Calculated properties

Formula & Space group & System & Method & Result & experiment \\
\hline
MgSTeZn & R3m, No. 160 & - & Boltzmann equation in r2SCAN+rVV10 & coherence fraction κC/(κP + κC) at 300 K from r2SCAN BTE calculations 1.00 %; max-to-min anisotropy ratio of the phonon thermal conductivity at 300 K from r²SCAN BTE calculations 1.52; lattice contribution to the thermal conductivity along the least conducting axis at 300 K, calculated by solving the BTE with the r²SCAN functional 11.46 W/m-K; ⟨Γ/ω⟩ (phonon BTE, r2SCAN, 300 K) 0.90 %; direction-averaged lattice thermal conductivity κL at 300 K from dispersion-corrected r2SCAN 15.45 W/m-K & - \\
Lu2Zr2O7 & C2/m & - & r²SCAN & net magnetic moment μ 0.00 μB per atom & - \\
BIr₆Mg₂ & Fm3̄m, No. 225 & - & r²SCAN & formation energy per atom -0.31 eV atom⁻¹ & - \\
Ag₂S₂SeSn & Cc, No. 9 & gap: HSE06, wavelength: 589, thickness: 500 & an independent-particle absorption spectrum (r2SCAN, shifted to HSE06's gap) & calculated optical absorption edge minus bandgap 0.04 eV; RI at 589 nm 2.97; birefringence at 589 nm 0.286 & - \\
AcHg₂ & P6/mmm, No. 191 & - & r²SCAN & atomic volume 29.2 Å3/atom & - \\
BiSc(PO4)2 & I-4m2 & temperature: 300, grain: 20 & PBEsol & c-axis lattice thermal conductivity at 300 K (BTE, PBEsol) 3.97 W/m-K & - \\
Mg₄O₉Sb₂ & P3̄c1, No. 165 & - & HSE06 & calculated minimum direct energy gap 4.85 eV & - \\
Heusler Co₂MnSb & Fm3̄m, No. 225 & - & r²SCAN & formation energy per atom -0.17 eV atom⁻¹ & - \\
FeCrTeO6 & P42nm & - & r2SCAN+U & shear modulus G 108 GPa; modulus of elasticity 277 GPa & - \\
InS₃Sc₆ & P2₁/m, No. 11 & - & r²SCAN & mass density 3.86 g/cm^3; decomposition energy ΔEd (compound minus competing phases) 94 meV atom⁻¹; cohesive energy 4.88 eV atom⁻¹; electronic density of states at the Fermi level N(EF) 0.57 per eV per atom & - \\
Ag3NbTe4 & P-43m & - & r2SCAN+rVV10 & atomic volume 31.8 Å3/atom & - \\
BaMg₂O₈V₂ & I4₁/acd, No. 142 & - & r2SCAN+U & formation energy per atom -2.90 eV atom⁻¹ & - \\
zircon-type ScPO4 & I41/amd & - & r2SCAN+rVV10 & bulk elastic modulus 178 GPa & - \\
B₄Cr₃ & Immm, No. 71 & - & r²SCAN & formation energy per atom -0.39 eV atom⁻¹ & formation enthalpy = -281.2 kJ/mol (orthorhombic, 298 K) \\
boron monosulfide (BS) & R3m, No. 160 & - & HSE06+D3 & calculated E_gap 2.78 eV & BS (rhombohedral layered r-BS, R-3m): band gap = 3.1 eV (powder, 300 K, UV-visible absorption spectroscopy) \\
H₄V₃ & Fd3̄m, No. 227 & - & r²SCAN & formation energy per atom -0.19 eV atom⁻¹ & - \\